With MACE-MPA-0 (machine-learned potential), we obtain for TiZrSi2O8 (space group I-4m2) a formation energy per atom of -3.08 eV atom⁻¹.
Calculations on TiO2 (space group P42/nmc) (on the lattice of HfO2) with B3LYP yield a calculated band gap of 3.47 eV. In the lab, unstrained TiO2 (phase not stated) shows a band gap of 3.2 eV (bulk).
Calculations on W3MoS8 (space group P-6m2) (applied [1-100]–[0001] shear of +2.25%) with GFN1-xTB (tight binding) yield a CBM effective mass of 0.89 mₑ.
With SevenNet-l3i5 (machine-learned potential), we obtain for Mg2SnGeO6 (space group R3) a V/N of 10.9 A^3/atom.
Calculations on CsHgBr3 (space group Pm-3m) (at 0.5 GPa) with PBE+D3 yield a V/N of 35.0 A^3/atom. Experiment gives CsHgBr3 (Pm-3m) at ambient pressure a volume of 38.42 Å³/atom (diffraction).
Calculations on Ta2VSi6 (space group C222) with MACE-MPA-0 (machine-learned potential) yield a V/N of 14.0 A^3/atom.
With DFT-PBE, we obtain for α-Ag3VO4 (biaxially strained by +1.5% in the (001) plane) a V/N of 15.2 A^3/atom. Experimentally, unstrained Ag3VO4 (C2/c) has a volume of 14.58 Å³/atom (100 K, diffraction).
Calculations on CoPt2Ni (space group R-3m) with DFT-PBEsol yield a ρλ along the c-axis of 10.90 10⁻¹⁶ Ω m².
With DFT-PBEsol, we obtain for α-quartz SiO2 (space group P3221) a density ρ of 2.592 g cm⁻³, an average nearest-neighbor distance ⟨dNN⟩ of 1.617 angstrom, a cell length a of 4.950 angstrom, a unit cell dimension c of 5.441 angstrom and a minimum nearest-neighbour distance for Si of 1.617 angstrom. In the lab, it shows a density of 2.7 g/cm³ (quartz, specific gravity) and a = 4.9, c = 5.39 Å (α quartz, 298 K).
With DFT-PBEsol, we obtain for orthorhombic BaCl2 (biaxially strained by +1.5% in the (100) plane) (remark: without LO-TO splitting) an ω_max(Γ) of 198 cm-1.
With MACE-MPA-0 (machine-learned potential), we obtain for cubic BaTiO3 (biaxially strained by +2% in the (001) plane) an energy difference ΔE with respect to the unstrained lattice of 9.329 meV atom⁻¹ and an average in-plane stress (tensile positive) of 5.470 GPa.
With DFT-PBEsol, we obtain for BaSrTi2O6 (space group R3m) (-2% biaxial strain in the (0001) plane) a cell length a of 5.462 angstrom, a unit cell dimension c of 13.82 angstrom, a density ρ of 5.814 g cm⁻³, an average nearest-neighbor distance ⟨dNN⟩ of 2.072 angstrom and an out-of-plane strain normal to (0001) of 1.013 %.
Calculations on Sr3ZrTi2O9 (space group P4/mmm) (biaxially strained by -1% in the (110) plane) with DFT (r2SCAN) yield an energy difference ΔE with respect to the unstrained lattice of 3.171 meV atom⁻¹ and an average in-plane stress (tensile positive) of -3.753 GPa.
With WC+U, we obtain for VF2 (space group P4_2/mnm) a calculated band gap of 1.71 eV.
Calculations on In6Se7 (space group P21/m) (-1.5% biaxial strain in the (100) plane) with PET-MAD-S 1.6 (machine-learned potential) yield an energy difference ΔE with respect to the unstrained lattice of 2.537 meV atom⁻¹ and an average in-plane stress (tensile positive) of -1.055 GPa.
With DFT (r2SCAN), we obtain for cubic ZrN (biaxially strained by +1.2% in the (001) plane) a density ρ of 7.102 g cm⁻³, an average nearest-neighbor distance ⟨dNN⟩ of 2.283 angstrom, a shortest N–X distance (X in the first shell) of 2.283 angstrom, a largest N–ligand distance in the first coordination shell of 2.321 angstrom and an out-of-plane strain normal to (001) of -0.479 %. Experimentally, unstrained ZrN (fcc, Fm-3m) has a density of 7.09 g/cm³.
With DFT-PBE, we obtain for Y3CrC7 (space group Cmcm) a V/N of 11.7 A^3/atom.
With DFT (r2SCAN), we obtain for cubic PbTiO3 a K0 of 193 GPa. When PbTiO3 (tetragonal perovskite, P4mm) is measured, the bulk modulus is 82.4 GPa (298 K, Birch-Murnaghan fit with K0' fixed at 4, high-pressure X-ray diffraction).
Calculations on LiCu (space group R-3m) with DFT-PBEsol yield a density ρ of 4.773 g cm⁻³, an average nearest-neighbor distance ⟨dNN⟩ of 2.567 angstrom, a cell length a of 2.567 angstrom, a unit cell dimension c of 12.89 angstrom and a mean distance between the copper site and the 12 closest atoms of 2.589 angstrom.
Calculations on Gd2NdRhGa10 (space group Pmmm) with PBE+U yield a cell length a of 4.240 angstrom, a length of lattice vector b of 4.294 angstrom and a unit cell dimension c of 15.58 angstrom.
With RPBE, we obtain for SrTiO3 (space group Imma) (uniaxial strain ∥ [100]: -0.5%) a calculated band gap of 1.79 eV. In the lab, unstrained SrTiO3 (perovskite) shows a band gap of 3.2 eV (indirect, approximate).
Calculations on VMo2N3 (space group P6_3/mmc) with AM05+SOC yield a near-Fermi-level density of states (DOS, window half-width ≈ 0.4 eV) of 0.464 states/eV per atom.
With DFT-PBE, we obtain for 2H-CuGaO2 (biaxially strained by -1.5% in the (0001) plane) (remark: without LO-TO splitting) an ω_max(Γ) of 723 cm-1. In the lab, unstrained CuGaO2 (rhombohedral delafossite, R-3m) shows a highest zone-centre phonon of 729 cm⁻¹ (Raman spectroscopy).
Calculations on Fe4CoPt5 (space group P4/mmm) (uniaxial strain ∥ [100]: -0.75%) with DFT-PBEsol yield a near-Fermi-level density of states (DOS, window half-width ≈ 0.2 eV) of 0.734 states/eV per atom, a spin polarization near the Fermi level of -41.66 %, a largest local spin magnetic moment μ_spin of 2.871 Bohr magnetons and a uniaxial tensile stress (negative in compression) of -3.023 GPa.